Within PET-OMAD-S (machine-learned potential), the molybdenum arsenide MoAs [I41md] is found to have an atomic volume of 15.9 Å^3/atom.
K4ZnCSe [R3m] (under biaxial strain of -2% in the (0001) plane) was studied in DFT (PBE), where its atomic volume equals 31.1 Å^3/atom.
Within DFT (PBE), the Mn-Ir-Pd compound Mn2IrPd [C2/m] (under biaxial strain of -1% in the (001) plane) is found to have an electronic DOS in a window of about ±0.4 eV centered on the Fermi energy of 1.001 states/eV per atom and a largest single-site spin moment (m_max) of 3.034 μB.
Within DFT (PBEsol), the hafnium molybdenum nitride HfMo2N3 [C2/m] (under biaxial strain of +1.6% in the (010) plane) is found to have a lattice parameter a of 12.69 Å, a b-axis lattice constant of 2.884 Å, a lattice constant c of 7.684 Å, a mass density of 10.78 g cm⁻³, a mean nearest-neighbor separation of 2.191 Å and a min. Mo–1NN distance of 2.174 Å.
SnSi4C5 [P3m1] was studied in GFN1-xTB (tight binding), where its atomic volume equals 11.6 Å^3/atom.
Within MACE-MPA-0 (machine-learned potential), the zirconium titanium nitride ZrTiN2 [P4/mmm] is found to have an enthalpy of formation of -1.68 eV/atom.
Within r2SCAN meta-GGA, cubic perovskite PbTiO3 is found to have a lattice parameter a of 3.935 Å, a mass density of 8.259 g cm⁻³ and a mean nearest-neighbor separation of 2.131 Å. Measurements on PbTiO3 (Pm-3m) find a = 3.97 Å (cubic). Measurements on PbTiO3 (P4mm) find a density of 7.9 g/cm³ (single crystal).
Sc5Al3N8 [R-3m] (at 8 GPa) was studied in DFT (PBEsol) (remark: doubtful: the gap is so narrow that the bands may be inverted), where its average electron effective mass equals 0.30 mₑ.
Cs2AgSbBr6 [I4/mmm] was studied in DFT (PBEsol), where its lattice parameter a equals 7.836 Å, its lattice constant c equals 11.08 Å, its mass density equals 4.761 g cm⁻³ and its mean nearest-neighbor separation equals 2.989 Å.
Within r²SCAN+rVV10, a sheet of Mn2AsPS6 is found to have a magnetization M of 0.40 μB/atom.
4H-ZnS (P63mc starting geometry (form 2)) was studied in RPBE (remark: doubtful: it includes the strain energy of another functional's geometry), where its enthalpy of formation equals -0.75 eV/atom. Experimentally, ZnS (F-43m) has a formation enthalpy of -205.98 kJ/mol (298 K, more stable of two crystalline forms).
Ag5AsBr2 [R-3m] (at p = 0.5 GPa) was studied in DFT (PBEsol), where its electronic DOS in a window of about ±0.2 eV centered on the Fermi energy equals 0.216 states/eV per atom.
Within PET-OMat-S (machine-learned potential), the Pt-Ni-Cu-Al compound PtNi3CuAl3 [P4mm] is found to have an atomic volume of 12.4 Å^3/atom.
Within PET-OMat-S (machine-learned potential), CrN [P63/mmc] is found to have an atomic volume of 8.2 Å^3/atom. Experiment gives CrN (Fm-3m) a volume of 8.92 Å³/atom (diffraction).
Ta3NiGa2B [Fd-3m] was studied in DFT (PBE), where its enthalpy of formation equals -0.47 eV/atom.
24R-SiC (at p = 8 GPa) was studied in DFT (PBE), where its calculated band gap Eg equals 1.71 eV. In experiments on SiC (24-layer polytype, R3m) at ambient pressure, the band gap is 2.73 eV (the lowest indirect exciton gap, at an unstated temperature).
the magnesium zinc oxide MgZn3O4 [P3m1] was studied in DFT (PBEsol), where its lattice parameter a equals 3.250 Å, its lattice constant c equals 20.75 Å, its mass density equals 4.977 g cm⁻³, its mean nearest-neighbor separation equals 1.973 Å, its min. Mg–1NN distance equals 1.960 Å and its maximum first-shell Mg–neighbour separation r_max equals 1.984 Å.
Within DFT (PBEsol), Ge2SSe [P4/nmm] is found to have an enthalpy of formation of -0.27 eV/atom.
Within PET-OMat-S (machine-learned potential), the hafnium zirconium niobium nitride Hf4ZrNbN6 [P3m1] (under biaxial strain of +3% in the (0001) plane) is found to have a strain energy of 25.22 meV atom⁻¹ and an average of the two in-plane principal stresses (tension taken as positive) of 11.50 GPa.
CuAu-I ordered InGaAs2 [P-4m2] (+1.5% equibiaxial strain in (001), other strain components zero) was studied in SevenNet-l3i5 (machine-learned potential), where its strain energy equals 4.240 meV atom⁻¹ and its average of the two in-plane principal stresses (tension taken as positive) equals 1.640 GPa.
Within PBE+U, the lithium titanium manganese oxide Li2Ti2MnO7 [P21/m] is found to have a magnetization M of 0.25 μB/atom.
Within PET-OMat-S (machine-learned potential), Pb3Ge2Te5 [R-3m] (+2% biaxial strain in the (10-10) plane, other dimensions held) is found to have a strain energy of 7.433 meV atom⁻¹ and an average of the two in-plane principal stresses (tension taken as positive) of 1.742 GPa.
GaAlSb2 [Cm] was studied in MACE-MPA-0 (machine-learned potential), where its enthalpy of formation equals -0.17 eV/atom.
Within r²SCAN+rVV10, Mo2Re2SSe7 [P3m1] is found to have an electronic DOS in a window of about ±0.4 eV centered on the Fermi energy of 0.571 states/eV per atom.